Simulation summary

Pt3Ag (P4/mmm); EAM (force field); V/N: 15.3 Å^3/atom [experiment: Pt3Ag (Pm-3m): volume = 14.83 Å³/atom (diffraction)]
2H delafossite AgAlO2; DFT (LDA); V/N: 10.7 Å^3/atom [experiment: volume = 11.09 Å³/atom (diffraction)]
Ga2TaAsO8 (Cmmm), -3.6% isotropic strain within the (010) plane; PET-MAD-S 1.6+D3(BJ) (machine-learned potential); V/N: 9.6 Å^3/atom
PtTeCl2 (P2_1/m); r2SCAN+rVV10; V/N: 25.3 Å^3/atom
ordered In0.25Ga0.75P0.25Sb0.75 (Cm); DFT-r2SCAN; V/N: 22.9 Å^3/atom
In3BN3P (P3m1), +1% isotropic strain within the (11-20) plane; MACE-MPA-0 (machine-learned potential); V/N: 15.6 Å^3/atom
MgYZnGa (F-43m); r2SCAN+D3(BJ); V/N: 19.5 Å^3/atom
Be2Sn2PAs3 (C2), -1.5% biaxial strain in the (001) plane; DFT-r2SCAN; V/N: 21.2 Å^3/atom
Cu2CoCrO4 (C2/m), +2.4% isotropic strain within the (001) plane; DFT-r2SCAN (remark: doubtful: the run may have ended in a false, metastable or unconverged electronic or spin state); V/N: 10.7 Å^3/atom
ScMnFe4 (F-43m); MACE-MPA-0 (machine-learned potential); V/N: 13.5 Å^3/atom
B2NP (I-42d), under 3 GPa pressure; GFN1-xTB (tight binding); V/N: 8.6 Å^3/atom
LuSbO3 (R3m); DFT-r2SCAN; V/N: 16.8 Å^3/atom
TiIr5P (P4/mmm); DFT-PBEsol; V/N: 14.2 Å^3/atom
ordered AlTe0.25Se0.75At (P1); r2SCAN+D3(BJ); V/N: 35.1 Å^3/atom
InAl2P2Sb (I-4m2), under 8 GPa pressure; DFT-r2SCAN; V/N: 22.7 Å^3/atom
PtNiGeSi (Pmn2_1); r2SCAN+rVV10; V/N: 14.2 Å^3/atom
ordered Cd0.75Hg0.25SnSe (P3m1); MACE-MPA-0 (machine-learned potential); V/N: 27.8 Å^3/atom
Ba4HfGe3O12 (P4/mmm); MACE-MPA-0 (machine-learned potential); V/N: 13.1 Å^3/atom
Mg6SeO5 (P31m); DFT-PBEsol; V/N: 13.6 Å^3/atom
Fr2PdH6 (Fm-3m), under 3 GPa pressure; PET-MAD-S 1.6+D3(BJ) (machine-learned potential); V/N: 19.0 Å^3/atom
BaLa2Ru (R3m); MACE-MPA-0 (machine-learned potential); V/N: 39.5 Å^3/atom
ZrTiPd (I4mm); DFT-PBEsol; V/N: 17.5 Å^3/atom
Ti2TaV3C4 (C2); DFT-PBEsol (remark: doubtful: it relaxed to a cell whose proportions differ from the given one's by over 8%); V/N: 11.3 Å^3/atom
Tl2InH3F6 (C2/m); DFT (LDA); V/N: 17.9 Å^3/atom
ordered Hf0.25Zr0.5Ti0.25O2 (I-42m), +2% isotropic strain within the (001) plane; r2SCAN+D3(BJ); V/N: 11.2 Å^3/atom
HfNb2MoO6 (R3); DFT-PBEsol; V/N: 11.5 Å^3/atom
NiIn2SnBi (P3m1); PET-OMat-S (machine-learned potential); V/N: 25.5 Å^3/atom
ZnLi3 (Pm-3m); HSEsol; V/N: 16.5 Å^3/atom
BaCaBeSb2 (Cmc21), -1.6% biaxial strain in the (100) plane; PET-OMat-S (machine-learned potential); V/N: 29.7 Å^3/atom
ordered Hf0.5Ti0.5Si2 (C2/m); DFT-HSE06; V/N: 15.0 Å^3/atom
ordered Zn0.5Cd0.5SnPAs (C2), uniaxial strain ∥ [001]: +2%; DFT-r2SCAN; V/N: 25.5 Å^3/atom
ordered Ba0.25Sr0.75NiSi (I4mm), under 2 GPa pressure; DFT-PBEsol; V/N: 21.6 Å^3/atom